DFT results

When chalcopyrite CuGaSe2 (space group I-42d, no. 122) (+1% axial strain in the [001] direction) is calculated with PBE+D3(BJ), the volume is 22 Å³ per atom. As measured, unstrained CuGaSe2 (I-42d) has a volume of 21.76 Å³/atom (293 K, diffraction).

When SiGe (space group Pmma, no. 51) (+1% equibiaxial strain in (001)) is calculated with DFT-PBEsol (remark: without LO-TO splitting), the highest zone-center phonon is 472 cm⁻¹. Experiment gives Si0.5Ge0.5 (diamond-type random alloy, Fd-3m) a highest zone-centre phonon of 490 cm⁻¹ (film, 300 K, Raman scattering).